DFT results

crystal; space group; system; measured; theory; remark; average volume per atom [Å^3/atom]
rock-salt hafnium nitride; Fm-3m, no. 225; -; volume = 11.53 Å³/atom (diffraction); DFT-LDA; -; 11.1
hcp thulium; P6_3/mmc, no. 194; (0001) biaxial strain, ε = -3%; unstrained Tm (P63/mmc): volume = 30.27 Å³/atom (diffraction); CHGNet 0.3.0 (machine-learned potential); -; 29.3
TaRuS4; P21/c; -; -; MACE-MPA-0 (machine-learned potential); -; 16.8
HfCrN2; P-6m2, no. 187; -; -; r2SCAN meta-GGA; doubtful; 10.5
TiW2NbSi4; Pmm2, no. 25; -1% strain applied along the [010] axis; -; rev-vdW-DF2; -; 15.1
2H-WTe2; P63/mmc; +1.5% biaxial strain in the (0001) plane; -; rev-vdW-DF2; -; 26.0
NiAs-type MoN; P63/mmc; -; MoN (P63mc): volume = 10.01 Å³/atom (diffraction); DFT (PBE); -; 10.0
Ti (titanium); Im-3m, no. 229; -; volume = 17.68 Å³/atom (298 K, diffraction); EAM (force field); -; 17.8
HfZr4C2N3; R-3m, no. 166; -; -; DFT (PBE); -; 12.4
In2GaAuSb4; R3m, no. 160; -; -; PET-OMat-S (machine-learned potential); -; 33.1
C15 ScAl2; Fd-3m, no. 227; -; -; r2SCAN meta-GGA; -; 18.0
rock-salt tin telluride; Fm-3m, no. 225; -; volume = 31.11 Å³/atom (diffraction); PET-OMAD-S (machine-learned potential); -; 31.0
Ti5W3C4; R3m, no. 160; (0001) biaxial strain, ε = -1%; -; DFT (PBEsol); -; 12.4
CdSe (cadmium selenide); P3_221, no. 154; -; CdSe (P63mc): volume = 28.05 Å³/atom (diffraction); PET-MAD-S 1.6 (machine-learned potential); -; 25.5
LiC; Immm, no. 71; (100) biaxial strain, ε = -2.25%; unstrained LiC (Immm): volume = 11.99 Å³/atom (diffraction); DFT-LDA; -; 10.6
YRu2Si2; I4/mmm, no. 139; under an applied pressure of 8 GPa; -; PET-OMat-S (machine-learned potential); -; 16.0